PW91 run on monoclinic Ir2Pd2GeSi3 (Pm) finished: density of states N(E) averaged over approximately EF ± 0.2 eV = 0.238 states/eV per atom
DFT-PBEsol run on SnReS2Se2 (P2/m) finished: density of states N(E) averaged over approximately EF ± 0.2 eV = 0.578 states/eV per atom
DFT (LDA) run on orthorhombic NbMo3 (Cmmm) finished: density of states N(E) averaged over approximately EF ± 0.2 eV = 0.517 states/eV per atom, mean carrier speed at the Fermi energy = 7.082 10⁵ m/s
optB88-vdW run on trigonal Pt3SSe5 (P3m1) finished: density of states N(E) averaged over approximately EF ± 0.2 eV = 0.203 states/eV per atom
DFT-PBEsol run on VW2S3Se3, sheet, on the lattice of NbW2S3Se3 finished: density of states N(E) averaged over approximately EF ± 0.2 eV = 0.388 states/eV per atom
DFT-PBEsol run on tetragonal CaMgNb2P4 (P4/mmm), on the lattice of CaMgTi2P4 (remark: doubtful) finished: density of states N(E) averaged over approximately EF ± 0.2 eV = 0.353 states/eV per atom
DFT-PBEsol run on C15 HfV2 (Fd-3m), -2% biaxial strain in the (001) plane finished: density of states N(E) averaged over approximately EF ± 0.2 eV = 1.988 states/eV per atom, strain energy per atom = 1.435 meV atom⁻¹, mean biaxial stress (tension positive) = -1.397 GPa
PBE+D3(BJ) run on 1T-titanium diselenide (P-3m1) finished: density of states N(E) averaged over approximately EF ± 0.2 eV = 0.313 states/eV per atom, mean carrier speed at the Fermi energy = 4.198 10⁵ m/s, Drude plasma energy ħω_p averaged over directions = 2.821 eV, ab-plane unscreened plasma frequency = 3.094 eV, c-axis Drude plasma frequency = 2.172 eV, directionally averaged resistivity–mean free path product = 30.16 10⁻¹⁶ Ω m² [measured: plasma energy 0.992 eV (single crystal, in the basal plane, 300 K, Drude-Lorentz fit to infrared reflectance)]
DFT-PBE run on hexagonal CoZn (P-6m2) finished: density of states N(E) averaged over approximately EF ± 0.2 eV = 1.129 states/eV per atom, mean carrier speed at the Fermi energy = 2.621 10⁵ m/s, spin polarization ratio near the Fermi energy = -67.07 %, maximum local spin moment = 1.445 μB
PBEsol+SOC run on Heusler AuCuZn2 finished: density of states N(E) averaged over approximately EF ± 0.2 eV = 0.246 states/eV per atom, mean carrier speed at the Fermi energy = 13.15 10⁵ m/s
DFT-PBE run on hexagonal TaNb3C4 (P-6m2), +2.4% biaxial strain in the (0001) plane finished: density of states N(E) averaged over approximately EF ± 0.2 eV = 0.492 states/eV per atom, mean biaxial stress (tension positive) = 11.27 GPa
DFT-r2SCAN run on hexagonal W2AlN (P6_3/mmc) finished: density of states N(E) averaged over approximately EF ± 0.2 eV = 0.449 states/eV per atom
DFT (LDA) run on Zr2AgC (P63/mmc), -1% biaxial strain in the (0001) plane finished: density of states N(E) averaged over approximately EF ± 0.2 eV = 0.759 states/eV per atom
r²SCAN+rVV10 run on cubic SrSnNbTiO6 (F-43m), at 2.5 GPa finished: density of states N(E) averaged over approximately EF ± 0.2 eV = 0.255 states/eV per atom
PW91 run on cubic manganese (Fm-3m) finished: density of states N(E) averaged over approximately EF ± 0.2 eV = 1.439 states/eV per atom, mean carrier speed at the Fermi energy = 4.147 10⁵ m/s
WC run on orthorhombic Ni2GeSi (Pmn2_1), -1.5% biaxial strain in the (001) plane (remark: doubtful) finished: density of states N(E) averaged over approximately EF ± 0.2 eV = 0.330 states/eV per atom
DFT (LDA) run on Au7Cu (C2/m), +1% biaxial strain in the (100) plane (remark: doubtful: the k-mesh, or the interpolation on it, may be too coarse) finished: density of states N(E) averaged over approximately EF ± 0.2 eV = 0.251 states/eV per atom
DFT (LDA) run on monoclinic Ag2In2Sn (Cm) finished: density of states N(E) averaged over approximately EF ± 0.2 eV = 0.367 states/eV per atom
MS2 run on WPtTe4, sheet finished: density of states N(E) averaged over approximately EF ± 0.2 eV = 0.768 states/eV per atom
revPBE run on monoclinic Pt2LiAg3H4 (C2) finished: density of states N(E) averaged over approximately EF ± 0.2 eV = 0.117 states/eV per atom
LAK run on monoclinic PtAu (Pm) finished: density of states N(E) averaged over approximately EF ± 0.2 eV = 0.703 states/eV per atom
DFT-PBE run on cubic BePd (Pm-3m), on the lattice of BeCo finished: density of states N(E) averaged over approximately EF ± 0.2 eV = 0.273 states/eV per atom, mean carrier speed at the Fermi energy = 6.684 10⁵ m/s, Drude plasma energy ħω_p averaged over directions = 7.710 eV, directionally averaged resistivity–mean free path product = 8.744 10⁻¹⁶ Ω m²
DFT-PBEsol run on MoTaNbC3 (P3m1) finished: density of states N(E) averaged over approximately EF ± 0.2 eV = 0.461 states/eV per atom
DFT-PBEsol run on Ni4GeSi3 (Pm), -1.5% biaxial strain in the (001) plane finished: density of states N(E) averaged over approximately EF ± 0.2 eV = 0.289 states/eV per atom